Simulation summary

tetragonal Zr4CuLiSb6 (space group I-42m), uniaxial [110] strain of -3%
functional: revPBE
density of states within about 0.4 eV of the Fermi level: 0.556 states/eV per atom

cubic ordered InP0.25As0.75 (space group P-43m)
functional: MS2
volume: 28 Å³ per atom

InB3N4 (space group P-6m2)
functional: rev-vdW-DF2
volume: 12 Å³ per atom

hexagonal In2Cu2AgAu (space group P-6m2)
functional: DFT (PBE)
volume: 18 Å³ per atom

monoclinic ordered Zr0.25Ti0.75O2 (space group Cm)
functional: DFT (PBE)
lattice constant a: 12.54 Å
lattice constant b: 3.823 Å
lattice constant c: 6.743 Å
density: 3.891 g/cm³
mean distance to the nearest neighbour: 1.883 Å
β of the conventional cell: 106.7 °

V3MoO6 (space group R3), on the lattice of Nb3MoO6
functional: r2SCAN+rVV10
remark: doubtful
density of states within about 0.2 eV of the Fermi level: 0.475 states/eV per atom
spin polarisation near the Fermi level: 72.19 %
largest spin moment on one atom: 1.877 μB

hexagonal NbBiC2 (space group P6_3mc), P = 1 GPa
functional: r2SCAN+D3(BJ)-ATM
computed band gap: 0.5 eV

orthorhombic HgPdMgCa2 (space group Imm2)
functional: DFT (PBE)
formation energy: -0.5 eV per atom

monoclinic NiPd5Co10 (space group Pm)
functional: DFT (PBEsol)
density of states within about 0.4 eV of the Fermi level: 0.951 states/eV per atom
spin polarisation near the Fermi level: -66.70 %
largest spin moment on one atom: 1.865 μB

Hf8Al4CN3 (space group P-3m1)
functional: PET-OMat-S (machine-learned potential)
volume: 16 Å³ per atom

tetragonal SnSF2 (space group P4/mmm)
functional: DFT (PBEsol)
volume: 21 Å³ per atom

cubic Fe4TaCa (space group F-43m), +2% (001) biaxial strain
functional: DFT (PBEsol)
volume: 14 Å³ per atom

ScAl2BN4 (space group Pm)
functional: DFT (PBE)
volume: 10 Å³ per atom

rutile ZnF2 (space group P42/mnm), +1.6% uniaxial strain along [100]
functional: optB88-vdW
electron effective mass: 0.44 electron masses

MoTe2, 2D form, isotropic in-plane strain of +1.5%
functional: revPBE
computed band gap: 0.0 eV

monoclinic B4N3P (space group Cm), +1.5% (001) biaxial strain
functional: DFT (r2SCAN)
computed band gap: 2.0 eV

hexagonal Ga3Ti2Hf3 (space group P6_3/mcm), +2.4% (0001) biaxial strain
functional: DFT (r2SCAN)
strain normal to the (0001) plane: -1.183 %

monoclinic ordered Ga0.75Al0.25P0.75As0.25 (space group Cm), +2.4% (001) biaxial strain
functional: DFT (PBE)
volume: 22 Å³ per atom

CoP (space group Fm-3m)
functional: DFT (r2SCAN)
density: 6.132 g/cm³
mean distance to the nearest neighbour: 2.300 Å
lattice constant a: 4.601 Å
shortest distance from Co to another atom: 2.300 Å
measured: CoP (MnP type, Pnma): density 6.24 g/cm³

PbFCl-type BaFI
functional: DFT (PBEsol)
density: 5.651 g/cm³
mean distance to the nearest neighbour: 2.957 Å
lattice constant a: 4.596 Å
lattice constant c: 7.881 Å
mean distance from the I site to its 9 nearest neighbours: 3.593 Å
measured: a = 4.66, c = 7.95 Å (E0_1 type); BaFI (P4/nmm): density 5.45 g/cm³ (Eu-doped)

trigonal TiSnHfN3 (space group P3m1)
functional: DFT (r2SCAN)
density of states within about 0.2 eV of the Fermi level: 0.084 states/eV per atom

rhombohedral TaAgO3 (space group R-3c)
functional: PET-MAD-S 1.6 (machine-learned potential)
volume: 12 Å³ per atom
measured: TaAgO3 (R3c): volume 12.10 Å³/atom (diffraction)

monoclinic TiZrHfN3 (space group C2)
functional: optB86b-vdW
density of states within about 0.4 eV of the Fermi level: 0.383 states/eV per atom

monoclinic TeMoO6 (space group Pm)
functional: rVV10
mean distance from the Te site to its 5 nearest neighbours: 1.964 Å